CeNi2B2C (I4/mmm): calculated and measured properties

Lattice constant c
- calculated, DFT-PBEsol: 10.1 Å
- expt.: 10.227 Å (298 K)
- expt.: 10.224 Å (diffraction)
- expt.: 10.251 Å (298 K)

Band gap
- calculated, DFT (LDA): 0.00 eV
- calculated, DFT-PBEsol: 0.00 eV
- calculated, rSCAN: 0.00 eV
- calculated, r²SCAN-L: 0.00 eV
- calculated, PBEsol+SOC: 0.00 eV
- calculated, DFT (r2SCAN): 0.00 eV
- calculated, rev-vdW-DF2: 0.00 eV
- expt.: 0 eV (a metal, no gap)

Lattice constant a
- calculated, DFT-PBEsol: 3.591 Å
- expt.: 3.645 Å (298 K)
- expt.: 3.637 Å (diffraction)
- expt.: 3.638 Å (298 K)